With r²SCAN+rVV10, we obtain for C3H8N2O6Zn (space group P2_12_12_1) an average partial charge on nitrogen by Bader partitioning of -0.78 e, an average partial charge on hydrogen by Bader partitioning of 0.33 e, an average partial charge on zinc by Bader partitioning of 1.44 e, an average partial charge on carbon by Bader partitioning of 1.70 e and an average partial charge on oxygen by Bader partitioning of -1.27 e.
With r²SCAN, we obtain for La3Cu2In7 (space group R-3m) a main component V_zz of the EFG tensor at Cu of -0.20 ×10²¹ V/m², a η_Q(Cu) of 0.00, an unsigned quadrupole coupling constant (QCC) of Cu of 1.06 MHz and a highest Cu NQR frequency of 0.528 MHz.
Calculations on NiPtSi (space group Pnma) with r²SCAN yield an interband ε_2 at 3 eV of 9.8 and an interband ε_2 at 5 eV of 7.5.
With r²SCAN+rVV10, we obtain for AcCuSb2 (space group P4/nmm) an interband ε_2 at 0.5 eV of 20, an interband ε_2 at 0.75 eV of 17, an interband ε_2 at 1 eV of 8.8, an interband ε_2 at 1.25 eV of 7.1, an interband ε_2 at 1.5 eV of 7.3 and an interband ε_2 at 2 eV of 11.
With r²SCAN+U, we obtain for ZnCr2GeO6 (space group R3) a valence band effective density of states N_v at 300 K of 1.1e+21 cm^-3, a separation of the two highest valence bands in the VBM spin channel of 0.02 eV and an absolute VBM↑–VBM↓ separation of 1.05 eV.
Calculations on Cs3PbIn3Br8 (space group R-3m) with r²SCAN+rVV10 yield a Bader volume averaged over Cs sites of 39.5 Å3, a Bader volume averaged over Pb sites of 25.6 Å3, a Bader volume averaged over In sites of 33.0 Å3 and a Bader volume averaged over Br sites of 42.6 Å3.
Calculations on Ag2SnTe3 (space group Cmc2_1) with r²SCAN+rVV10 yield an elastic stiffness C44 of 8.9 GPa, an elastic stiffness C55 of 10.6 GPa and an elastic stiffness C66 of 11.3 GPa.
With r²SCAN, we obtain for Cs2RbYF6 (space group Fm-3m) an average electron effective mass of 0.49 m_0.
With r²SCAN+rVV10, we obtain for Ba2RhSbN (space group P4/mmm) a formation energy from the elements of -0.81 eV per atom.
With r²SCAN shifted to the HSE06 gap, we obtain for AgF (space group P6_3/mcm) a refractive index in the long-wavelength limit of 2.10, an ion-clamped dielectric constant of 4.42, a refractive index n (λ = 589 nm) of 2.52, a birefringence in the long-wavelength limit of 0.159, a double refraction for 589 nm light of 0.562 and a photon energy hν at the 1 per micron onset of direct absorption of 2.10 eV. Measurements on AgF (Fm-3m) find a refractive index of 1.73 and an electronic permittivity of 2.99 (low temperature).
Calculations on V2CuAl (space group P21/m) with r²SCAN yield a CIELAB lightness of 79, a CIELAB red-green coordinate a* of -1, a colour coordinate b* of -2 and a C* (CIELAB color) of 2.
With r²SCAN+rVV10, we obtain for EuYAuTe3 (space group Cmcm) a minimum gold–tellurium bond distance d_min of 2.74 Å, a minimum yttrium–tellurium bond distance d_min of 3.09 Å and a minimum europium–tellurium bond distance d_min of 3.32 Å.
With r²SCAN, we obtain for BaPd2In2Ga (space group P4/mmm) an atomic volume of 24.4 A^3/atom.
Calculations on Sc2Si3 (space group Fdd2) with r²SCAN yield an atomic volume of 16.5 A^3/atom.
Calculations on Cu2AgAl2 (space group P4/mbm) with r²SCAN yield a reflectance at 450 nm of 74 %, a reflectance at 550 nm of 73 %, a reflectance at 633 nm of 74 % and a reflectance at 650 nm of 73 %.
Calculations on Sc4CTe2S (space group P2/m) with HSE yield a calculated E_gap with SO coupling of 0.00 eV.
With r²SCAN, we obtain for Sr2CaMoO6 (space group P2_1/c) a modulus of elasticity in shear of 63.1 GPa, a modulus of elasticity of 162 GPa, a Poisson's coefficient ν of 0.29, a mass density of 4.90 g/cm³, a bulk modulus of 126 GPa and a Ranganathan–Ostoja-Starzewski anisotropy index of 0.20.
Calculations on La2YRu (space group Pnma) with r²SCAN yield a CIELAB lightness of 80, a CIELAB red-green coordinate a* of 0.00, a colour coordinate b* of -2 and a C* (CIELAB color) of 2.
With r²SCAN, we obtain for YScSeS (space group R3m) a ρλ figure of merit along the worst transport axis of 149 ×10⁻¹⁶ Ω m².
With r²SCAN, we obtain for Ca2Rh2As (space group C2/c) an atomic volume of 20.3 A^3/atom.
Calculations on Co2Ga (space group Pnma) with r²SCAN yield a bare plasma frequency ω_pl of 4.87 eV, a √⟨v_F²⟩ of 5.58 ×10⁵ m/s, a resistivity–mean free path product (ρλ) of 14.4 ×10⁻¹⁶ Ω m², a plasma frequency along the direction where it is lowest of 4.69 eV, a highest plasma frequency ω_p in any direction of 5.13 eV and a product of bulk resistivity and mean free path (ρ_0λ) along the optimal axis of 12.9 ×10⁻¹⁶ Ω m².
Calculations on SrLa3Rh8 (space group R3m) with r²SCAN yield a formation energy from the elements of -0.62 eV per atom.
With HSE, we obtain for NaLi4I5 (space group I4/mmm) a calculated energy band gap of 5.15 eV.
With HSE, we obtain for KOsOCl4 (space group C2/m) a calculated energy band gap of 1.53 eV.